We ran DFT (PBEsol) on 3R-CuAlO2 and found that its calculated minimum vertical band gap is 2.492 eV.
When RbAgNa2SeS (No. 44) is calculated with DD-r2SCANH, the calculated minimum vertical band gap is 2.128 eV.
When BiSb3Te6 (Pm) is calculated with HSE06+D3(BJ), the calculated minimum vertical band gap is 0.316 eV and the harmonic mean of the directional hole effective masses is 0.037 mₑ. Measurements on BiSb3Te6 (alloy, R-3m) find a band gap of 0.17 eV (FTIR absorption edge).
We ran PBE0 on chalcopyrite-type ZnSnP2 and found that its calculated minimum vertical band gap is 2.285 eV. In the lab, ZnSnP2 (I-42d) shows a band gap of 1.66 eV.